monoclinic sodium tetrachloroindate (C2/m), start: r²SCAN | GW (G0W0@r2SCAN) | calculated band gap 6.02 eV
tetragonal Ba₂NbVO₆ (I4/mmm) | r²SCAN | calculated band gap 0.00 eV
K3Ta(O2)4 (I-42m) | DD-r2SCANH with spin-orbit coupling | calculated band gap 7.94 eV
spinel magnesium cobaltite | r²SCAN | calculated band gap 1.78 eV
monoclinic Ba₂Ti₆O₁₁N₂ (Cm) | r2SCANh | calculated band gap 2.95 eV
monoclinic KBiO₂ (C2/c) | HSE | calculated band gap 2.72 eV
orthorhombic Hf₂Al₃ (Fdd2) | r²SCAN | calculated band gap 0.00 eV
orthorhombic strontium stannate (Pnma) | TASK | calculated band gap 3.35 eV [lab value: band gap 4.27 eV (orthorhombic perovskite, indirect)]
Ga2TeSe2 (I41md) | an optimally tuned hybrid with spin-orbit coupling | calculated band gap 2.82 eV
orthorhombic BaZn₂O₃ (Immm) | evGW0 | calculated band gap 3.83 eV
orthorhombic bromine nitrate (P2₁2₁2₁) | HSE06+D3 | calculated band gap 3.97 eV
orthorhombic NaCuHfSe₃ (Pnma) | r²SCAN | calculated band gap 0.59 eV [lab value: NaCuHfSe3 (P21/m): band gap 1.3 eV (powder, diffuse reflectance)]
C4N4Te (P212121) | HSE | calculated band gap 2.64 eV
O3-type sodium chromium disulfide | HSE | calculated band gap 2.35 eV
monoclinic ScNb₃O₉ (P2₁/m) | DD-r2SCANH with spin-orbit coupling | calculated band gap 4.59 eV
tetragonal HfCoGa₅ (P4/mmm) | r²SCAN | calculated band gap 0.00 eV